Computed values

At the PBEsol level, monoclinic SnSb2O6 (space group C2/c) shows a volume per atom of 12.8 Å³/atom. At the PBEsol level, LaYO4 (space group P1) shows a volume per atom of 13.9 Å³/atom. At the PET-OMat-S (machine-learned potential) level, orthorhombic ordered Nb0.5Ta1.5Si (space group Fmm2) shows a ΔEf of -0.57 eV per atom. At the HSE06 level, hexagonal Hf2AlO (space group P63/mmc) shows a density of states N(E) averaged over approximately EF ± 0.2 eV of 0.376 states/eV per atom. At the PBEsol level, rhombohedral NaBe4P3 (space group R-3m) shows a ΔEf of -0.34 eV per atom. At the GAM level, monoclinic NaMnO2 (sodium manganese dioxide) (space group P2/c) shows a largest single-site spin moment (m_max) of 3.695 Bohr magnetons. Experiment gives NaMnO2 (C2/m) an ordered moment of 2.92 μB (for Mn). At the PBEsol level, orthorhombic Al2NP (space group Pmc21) ((010)-plane biaxial strain: -2%) shows a total energy per atom referenced to zero strain of 8.600 meV per atom and an average in-plane stress (tensile positive) of -4.657 GPa. According to MACE-MPA-0 (machine-learned potential), cubic ordered Ti0.5Hf0.5Zn2 (space group F-43m) has a minimum optical phonon frequency ω_min at the Γ point (imaginary modes negative) of 93.21 cm-1. According to HSE06, NaAg2YCl6 (space group R-3) has a calculated band-gap energy of 4.77 eV. At the PBEsol level, monoclinic Li2ThSnSe4 (space group P2/m) shows a volume per atom of 24.0 Å³/atom. According to PBEsol, RbCuSe (space group P-6m2) (remark: doubtful: the gap is so narrow that the bands may be crossed or inverted) has a calculated band-gap energy of 0.13 eV. At the PET-MAD-S 1.6 (machine-learned potential) level, monoclinic Cu2CdSiSe2Te2 (space group C2) shows a Voigt–Reuss–Hill shear modulus of 22.24 GPa, an E_Hill of 58.99 GPa, a Hill-averaged Poisson ratio of 0.326, a longitudinal wave speed cL in a polycrystal of 3.914 km/s, an isotropic aggregate VS of 1.988 km/s and a ΘD (elastic) of 226.5 K. At the PET-OMAD-S (machine-learned potential) level, rhombohedral Al4NP3 (space group R3m) (remark: without LO-TO splitting) shows a highest Γ-point phonon frequency of 677 cm-1. At the PET-OMAD-S (machine-learned potential) level, orthorhombic Ca3Mg4Ag2La3 (space group Imm2) shows a ΔEf of -0.15 eV per atom. According to TPSS, orthorhombic ordered Ba0.25Ca0.75O (space group Cmmm) has a ΔEf of -2.82 eV per atom. According to WC, cubic TiMoNbIr (space group F-43m) (fixed TiTaNbIr cell) has a density of states N(E) averaged over approximately EF ± 0.2 eV of 0.679 states/eV per atom and a Fermi-surface average of vF of 2.843 10⁵ m/s. At the r2SCAN level, monoclinic InAl3Sb2As2 (space group Cm) ((010)-plane biaxial strain: +0.8%) (remark: without LO-TO splitting) shows a highest Γ-point phonon frequency of 347 cm-1. According to PET-MAD-S 1.6 (machine-learned potential), tetragonal YAu2Si2 (space group I4/mmm) (+6.75% shear, axes [110] and [001]) (remark: without LO-TO splitting) has a highest Γ-point phonon frequency of 497 cm-1. According to r2SCAN, orthorhombic Ta2RuAl (space group Immm) (fixed Mo2RuAl cell) has an electrical resistivity at 300 K of 18.3 μΩ-cm. At the HSE06 level, trigonal AuSnAs (space group P3m1) shows a bulk elastic modulus of 85 GPa. At the LDA level, Heusler TiFe2Sn (space group Fm-3m) (remark: without LO-TO splitting) shows a highest Γ-point phonon frequency of 277 cm-1. According to r2SCAN, orthorhombic SrSn3Te3Se (space group Amm2) has a volume per atom of 32.6 Å³/atom. At the r2SCAN level, cubic Cs2NaGaH6 (space group Fm-3m) (fixed Cs2NaInH6 cell) shows a minimum optical phonon frequency ω_min at the Γ point (imaginary modes negative) of 68.64 cm-1, an orientationally averaged electronic relative permittivity εr,∞ of 3.621, a n∞ (orientational average) of 1.903 and a linear birefringence (e-ray index minus o-ray index) of 0.000. According to optPBE-vdW, Au5Ag (space group P4/mmm) has a volume per atom of 18.2 Å³/atom. At the r2SCAN level, monoclinic AuBiO2 (space group C2/m) shows a volume per atom of 18.1 Å³/atom. At the HSE06 level, monoclinic BaSrBi2O2Se3 (space group Cm) shows a lattice constant a of 13.88 angstrom, a unit-cell parameter b of 4.147 angstrom, a c of 9.769 angstrom, a crystallographic density Dx of 6.488 g/cm^3, a ⟨dNN⟩ of 2.460 angstrom and a conventional unit cell angle β of 123.9 degrees. At the r²SCAN+D3(BJ) level, TiNBr (space group R-3m) (-1% uniaxial strain along [11-20]) shows a volume per atom of 16.0 Å³/atom. In experiments on unstrained TiNBr (Pmmn), the volume is 18.26 Å³/atom (diffraction). At the HSE06 level, orthorhombic TaPt (space group Cmcm) shows a volume per atom of 16.5 Å³/atom. At the HSE06 level, hexagonal ZnTe (zinc telluride) (space group P6422) (under uniaxial strain of +1.5% in the [0001] direction) shows a volume per atom of 26.3 Å³/atom. Measurements on unstrained ZnTe (F-43m) find a volume of 28.08 Å³/atom (diffraction). At the r2SCAN level, 6H-ZnS (space group P63mc) (at 1.5 GPa) shows a static k value of 8.3. As measured, ZnS (sphalerite, F-43m) at ambient pressure has a static permittivity of 8.3 (at 10^12 Hz). At the PBEsol level, tetragonal ScZrGa (space group I4mm) shows a calculated band-gap energy of 0.00 eV. At the PBEsol level, InNbF6 (space group Fm-3m) (remark: doubtful) shows an average electron effective mass of 6.19 m₀.